Compound & Symmetry & System & Method & Result & expt. \\
\hline
AlGaSb2 & P3m1 & - & GW (G0W0 from PBE) & calculated smallest direct gap 0.740 eV & - \\
YLuCl6 & C2, #5 & - & PBE+D3(BJ) & lattice constant a 6.769 Å; lattice constant b 11.68 Å; lattice constant c 6.377 Å; density 3.354 g/cm³; mean distance to the nearest neighbour 2.600 Å; β of the conventional cell 110.6 ° & - \\
Co3NiV8 & Pm-3m, #221 & - & DFT (PBEsol) & calculated band gap 0.00 eV & - \\
CrO3 & Ama2 & +0.75% uniaxial strain along [001] & DFT-LDA & volume 13.1 Å³/atom & unstrained CrO3 (Ama2): volume = 14.71 Å³/atom (diffraction) \\
ordered Zr0.5Ti0.5Si2 & Amm2, #38 & biaxially strained by +2% in the (001) plane & DFT (PBEsol) & density of states within about 0.2 eV of the Fermi level 0.261 states/eV per atom; energy relative to the unstrained cell 11.62 meV/atom; mean in-plane stress, positive in tension 5.993 GPa & - \\
zirconium nitride & P63/mmc, #194 & - & PET-OMat-S (machine-learned potential) & volume 12.2 Å³/atom & ZrN (Fm-3m): volume = 11.99 Å³/atom (diffraction) \\
FeB-type YNi & - & - & DFT (PBEsol) & longest distance from Y to its first shell of neighbours 2.927 Å & - \\
ordered GaTe0.5Se0.5 & R3m, #160 & P = 1 GPa & PBE+D3(BJ) & volume 26.3 Å³/atom & - \\
NaLuS2 & R-3m & - & PET-OMat-S (machine-learned potential) & volume 22.0 Å³/atom & volume = 21.49 Å³/atom (293 K, diffraction) \\
SnZnS2 & P-6m2, #187 & - & DFT-LDA & hole mass (harmonic mean over directions) 1.230 m_e & - \\
LaIrP & I41md, #109 & - & rev-vdW-DF2 & volume 20.8 Å³/atom & - \\
phosphorus & - & nanosheet & r2SCAN meta-GGA & ionization potential 5.08 eV & - \\